Simulation summary

When a nanosheet of PtO2 (biaxially strained in plane by +0.8%) is calculated with PW91, the electron affinity is 5.63 eV.
We ran GFN1-xTB (tight binding) on Ga3P2As (P3m1, trigonal) and found that its volume is 23.0 Å³ per atom.
We ran SevenNet-0 (machine-learned potential) on rutile VO2 (P42/mnm) (+1.2% uniaxial strain along [001]) and found that its strain energy is 0.642 meV/atom and its uniaxial stress σ (positive in tension) is -1.268 GPa.
We ran DFT-PBE on Zr2Al3C4 (P6_3/mmc, hexagonal) and found that its density of states within about 0.4 eV of the Fermi energy is 0.113 states/eV per atom.
We ran DFT-PBE on CaPbSn2O6 (P4/mmm, tetragonal) and found that its polycrystalline shear modulus in the Voigt-Reuss-Hill approximation is 80.38 GPa, its VRH-averaged elastic modulus E is 204.0 GPa, its c11 is 275.6 GPa, its c12 is 83.93 GPa and its c13 is 82.47 GPa.
When PdNiSi2 (P2_1/m, monoclinic) ((001) in-plane biaxial strain of -0.75%) is calculated with PW91, the volume is 13.7 Å³ per atom.
When MnP-type NiGe is calculated with DFT-PBEsol, the density of states within about 0.2 eV of the Fermi energy is 0.276 states/eV per atom.
We ran DFT-PBE on a nanosheet of WMo3SSe7 (biaxially strained in plane by -2%) and found that its electron band mass is 0.70 m₀.
We ran DFT-PBE on Cu3CSe (Amm2, orthorhombic) (-0.8% strain applied along the [010] axis) and found that its volume is 13.0 Å³ per atom.
When Ba2YCu3O8 (P4/mmm, tetragonal) ((100) in-plane biaxial strain of +1.5%) is calculated with DFT-PBEsol, the volume is 12.3 Å³ per atom.
When Ta2NbN3 (Imm2, orthorhombic) is calculated with DFT-PBEsol, the density of states within about 0.4 eV of the Fermi energy is 0.081 states/eV per atom.
In the lab, CrPS4 (C2/m) shows an ordered moment of 2.8 μB (for Cr, give or take 0.1, at 3 K, by neutron diffraction, on a powder). We ran optB88-vdW on CrPS4 (C2/m, monoclinic) and found that its maximum local spin moment is 2.953 Bohr magnetons.